Calculated properties

Crystal; Symmetry; System; Theory; Remark; Result; measured
cubic Zr3HfC4; Pm-3m, No. 221; +1.2% biaxial strain in the (110) plane; PBEsol; -; "density ρ 8.099 g/cm³; average nearest-neighbor distance 2.333 Å; smallest first-neighbour distance of carbon 2.333 Å; largest C–ligand distance in the first coordination shell 2.355 Å; strain perpendicular to the (110) plane -0.629 %"; -
monoclinic SiGe3O8; C2, No. 5; -0.8% biaxial strain in the (010) plane; HSE06@PBE; -; computed bandgap energy 5.51 eV; -
chalcopyrite magnesium silicon nitride; I-42d, No. 122; +0.8% uniaxial strain along [001]; PET-OMAD-S (machine-learned potential); -; mean atomic volume 10.7 Å³ per atom; -
hexagonal MoZrN2; P-6m2, No. 187; -0.5% biaxial strain in the (0001) plane; PBEsol; -; strain perpendicular to the (0001) plane 0.222 %; -
monoclinic MoW3GeSi7; Cm, No. 8; +3.6% biaxial strain in the (001) plane, other dimensions held; r2SCAN; -; "average nearest-neighbor distance 2.615 Å; smallest first-neighbour distance of tungsten 2.622 Å; largest W–ligand distance in the first coordination shell 2.742 Å"; -
monoclinic W3GeSi5; Cm, No. 8; -1.5% uniaxial strain along [010]; revTPSS; -; computed bandgap energy 0.00 eV; -
Pt5TlPb; P4/mmm; -; PET-MAD-S 1.6 (machine-learned potential); without LO-TO splitting; highest phonon wavenumber at q = 0 (without LO–TO splitting) 156 cm^-1; -
rhombohedral Ge2BiSbTe5; R3m, No. 160; -; LDA; -; mean atomic volume 29.5 Å³ per atom; -
AlB2-type holmium diboride; -; -2% biaxial strain in the (0001) plane; MACE-MPA-0 (machine-learned potential); -; mean atomic volume 11.3 Å³ per atom; unstrained HoB2 (P6/mmm): volume = 11.85 Å³/atom (diffraction)
hexagonal sodium nitride; P63/mmc, No. 194; -; PBEsol; doubtful: the cell is unstable against strain in DFT; "single-crystal elastic constant C11 35.02 GPa; single-crystal elastic constant C12 42.04 GPa; single-crystal elastic constant C13 14.66 GPa; single-crystal elastic constant C33 81.74 GPa; single-crystal elastic constant C44 12.08 GPa"; -
rhombohedral AlInN2; R-3m, No. 166; -; LDA; -; "polycrystalline shear modulus in the Voigt-Reuss-Hill approximation 139.7 GPa; polycrystalline Young's modulus (Hill) 346.5 GPa; single-crystal elastic constant C11 422.4 GPa; single-crystal elastic constant C12 140.7 GPa; single-crystal elastic constant C13 96.73 GPa"; -
tetragonal LiNaH2; P4/mmm, No. 123; -1% biaxial strain in the (001) plane; GW (G0W0 from PBE); -; computed lowest direct band-gap energy E_dir 6.051 eV; -
tetragonal ZrHf4C5; I4/mmm, No. 139; +0.75% biaxial strain in the (001) plane; LDA (VWN); -; D(E) averaged from about 0.2 eV below to about 0.2 eV above E_F 0.140 states/eV per atom; -
molybdenum ditelluride; -; 2D form; LAK; -; minimum optical phonon frequency ω_min at the Γ point (imaginary modes negative) 115.0 cm^-1; -
trigonal PbSi5C6; P3m1, No. 156; -; PBE0; -; computed lowest direct band-gap energy E_dir 2.583 eV; -
orthorhombic AlIn2AsSb2; Imm2, No. 44; -; PBE+D4; -; mean atomic volume 30.7 Å³ per atom; -